Simulation summary

Formula & Space group & Case & Theory & Remark & Result & expt. \\
\hline
SrK$_6$F$_8$ & R$\bar{3}$, No. 148 & - & HSEsol & - & computed band gap 7.41 eV & - \\
Bi$_3$InS$_6$ & R3m, No. 160 & at 1.5 GPa & DFT (LDA) & - & computed direct band gap 0.433 eV & - \\
gamma-nitrogen (N) & - & at 2 GPa & HSE06+D3 & - & c 4.925 Å; ρ$_{calc}$ 1.403 g cm⁻³; mean nearest-neighbor separation 1.101 Å & N (solid) at ambient pressure: density 1035 kg/m³ (4.35 K) \\
SeS & P1, No. 1 & - & HSE06+D3 & - & volume per atom 29.0 Å^3/atom & - \\
LuAsO4 & I41/a & - & DFT-r2SCAN & - & volume per atom 11.3 Å^3/atom & LuAsO4 (I41/amd): volume 12.53 Å³/atom (diffraction) \\
Co$_2$Pt$_2$Ni$_3$ & C2/m, No. 12 & +0.8% [010] uniaxial strain & DFT-PBEsol & - & first-shell Ni bond distance (max.) 2.604 Å; average transverse strain -0.295 % & - \\
ordered In$_{0.875}$Al$_{0.125}$Sb & Amm2, No. 38 & - & DFT-HSE06 & - & formation energy per atom -0.23 eV per atom & - \\
2H-InAgO$_2$ & - & - & DFT-PBEsol & - & G$_{Hill}$ 31.73 GPa; Young's modulus E in the Hill approximation 87.69 GPa; elastic stiffness c11 171.1 GPa; elastic stiffness c12 72.65 GPa; elastic stiffness c13 90.46 GPa & - \\
D019 WIr$_3$ & - & - & DFT-r2SCAN & - & cell length a 5.520 Å; c 4.404 Å; ρ$_{calc}$ 21.73 g cm⁻³; mean nearest-neighbor separation 2.717 Å; shortest Ir–X distance (X in the first shell) 2.717 Å; first-shell Ir bond distance (max.) 2.765 Å & a = 5.496, c = 4.39 Å (diffraction) \\
Cu$_4$P$_2$BrCl & I$\bar{4}$, No. 82 & - & DFT-PBEsol & - & volume per atom 18.7 Å^3/atom & - \\
TaNbWMo & Imm2, No. 44 & - & DFT-PBEsol & - & density of states within about 0.4 eV of the Fermi energy 0.714 states/eV per atom; ΔE relative to the P4mm configuration 1.027 meV atom⁻¹ & - \\
Mn$_3$FePd$_4$ & P4/mmm, No. 123 & - & PET-OMat-S (machine-learned potential) & not the ground state & formation energy per atom -0.16 eV per atom & - \\
SrPtZn$_4$ & P$\bar{6}$m2, No. 187 & - & TM & - & density of states within about 0.2 eV of the Fermi energy 0.526 states/eV per atom & - \\
SrLiSn & P$\bar{6}$m2, No. 187 & - & DFT (LDA) & - & density of states within about 0.2 eV of the Fermi energy 0.241 states/eV per atom & - \\
Sc$_2$CoCGe & C2/m, No. 12 & - & DFT-r2SCAN & - & formation energy per atom -0.50 eV per atom & - \\
LuInS$_3$ & Cmc2$_1$, No. 36 & - & rev-vdW-DF2 & - & computed direct band gap 1.709 eV & - \\
ordered AlP$_{0.2}$As$_{0.8}$ & Imm2, No. 44 & - & MACE-MPA-0 (machine-learned potential) & - & elastic-constant Debye temperature T$_D$ 389.4 K & - \\
Cd$_3$N$_2$ & P$\bar{3}$m1, No. 164 & - & PET-OMAD-S (machine-learned potential) & - & volume per atom 14.9 Å^3/atom & - \\
ordered Nb$_{0.75}$Ta$_{0.25}$Ru & P4/mmm, No. 123 & - & DFT-HSE06 & - & density of states within about 0.2 eV of the Fermi energy 0.666 states/eV per atom; G$_{Hill}$ 87.85 GPa; Young's modulus E in the Hill approximation 236.4 GPa; elastic stiffness c11 465.2 GPa; elastic stiffness c12 146.3 GPa; elastic stiffness c13 179.4 GPa & - \\
PbMoO4 & I41/amd & on the lattice of BaMoO4 & DFT-r2SCAN & - & hole conductivity effective mass (directional harmonic mean) 0.874 mₑ & - \\
NbC & P6$_3$/mmc, No. 194 & - & HISS & - & volume per atom 10.9 Å^3/atom & NbC (Fm-3m): volume 11.16 Å³/atom (diffraction) \\
Cu2MgGeSe4 & I-4 & - & DFT (LDA) & doubtful: the gap is so narrow that the bands may be inverted & electron effective mass 0.05 mₑ & - \\
A15 Mo$_3$Pt & Pm$\bar{3}$n, No. 223 & +1% equibiaxial strain in (001) & MEAM (force field) & - & strain-induced change in total energy 5.662 meV atom⁻¹; half-trace of the in-plane stress tensor (compression negative) 6.337 GPa & - \\
Ga2TeSe & P3m1 & P3m1 order with 33% unlike pairs & rev-vdW-DF2 & - & formation energy per atom -0.42 eV per atom & - \\